Calculated properties

## MgCu₂Se₂ (P-4m2, #115), uniaxial strain ∥ [100]: -0.5%
GGA-PBEsol results
energy relative to the unstrained cell: 0.102 meV/atom
uniaxial stress, positive in tension: -0.333 GPa

## Mn2SO4F2 (C2/c)
PBE+U results
volume: 11.1 Å³ per atom

## CuMnO2 (P-1), at 1.5 GPa
r²SCAN results
volume: 11.3 Å³ per atom
measured: CuMnO2 (C2/m) at ambient pressure: volume 11.38 Å³/atom (diffraction)

## AsSb₃Se₂Te₄ (R3m, #160)
PET-OMat-S+D3(BJ) (machine-learned potential) results
energy of formation: -0.13 eV per atom

## Na₃Ba₃BiP₂ (P-6, #174), under +3.6% shear between [0001] and [11-20]
GGA-PBEsol results
calculated band gap: 0.49 eV

## PbCdGeTe₄ (I-4, #82)
GLLB-SC results
hole mass (harmonic mean over directions): 0.552 m_e

## SnSeTe (P6₃mc, #186), external pressure of 0.5 GPa
PBE+D3(BJ) results
density of states within about 0.2 eV of the Fermi level: 0.567 states/eV per atom

## Mg₂TiMnO₆ (P4/mmm, #123)
SevenNet-l3i5 (machine-learned potential) results
remark: not the ground state
lowest optical phonon at the zone centre (negative if imaginary): -279.2 cm⁻¹